We ran TASK on HgMgS2 in P-4m2, no. 115 and found that its effective mass of electrons is 0.26 m₀.
When AlGaP2 in P-4m2, no. 115 is calculated with DFT (PBEsol), the mean atomic volume is 20 Å³/atom.
We ran hybrid DFT (HSE06) on Br6CaK2Pb in R3, no. 146 (remark: without LO-TO splitting) and found that its maximum zone-center phonon frequency (no LO-TO splitting) is 173 cm^-1.
We ran vdW-DF-cx on CsOsF6 (cesium hexafluoroosmate(V)) in R-3, no. 148 (+3% strain applied along the [1-100] axis) and found that its magnetic moment per atom is 0.4 μ_B/atom.
We ran DFT (r2SCAN) on Bi2CuO6Ru in R3, no. 146 (remark: not the ground state; doubtful: this method may have relaxed the cell to another structure than the given one) and found that its elastic constant C44 is 30.43 GPa and its largest local spin magnetic moment μ_spin is 1.424 μB.
When Co2RuV in P4/mmm, no. 123 is calculated with PET-OMat-S (machine-learned potential), the mean atomic volume is 12 Å³/atom.
We ran DFT (r2SCAN) on AuGeLi2 in F-43m, no. 216 and found that its mean atomic volume is 15 Å³/atom. Measurements on it find a volume of 14.68 Å³/atom (diffraction).
We ran PBE0 on Cd2BaP2 in I4/mmm and found that its theoretical band-gap energy is 1.3 eV. Measurements on Cd2BaP2 (P-3m1) find a band gap of 1.46 eV (powder, photoluminescence).
When Al2As4BGa in R3m, no. 160 is calculated with DFT (PBEsol), the theoretical minimum vertical band gap is 0.240 eV.
When L12 Co3Ta in Pm-3m, no. 221 (under biaxial strain of +2.4% in the (111) plane) is calculated with PET-MAD-S 1.6 (machine-learned potential), the lowest optical-branch frequency at the BZ center (negative for an imaginary mode) is 161.5 cm^-1.
We ran DFT (r2SCAN) on MgIn2Te4 (magnesium indium telluride) in I-42m, no. 121 (remark: doubtful) and found that its ε∞ (isotropic average) is 7.529 and its orientationally averaged refractive index in the long-wavelength limit is 2.744.
We ran DFT (PBEsol) on BrF2K in P63/mmc, no. 194 (remark: without LO-TO splitting) and found that its maximum zone-center phonon frequency (no LO-TO splitting) is 513 cm^-1.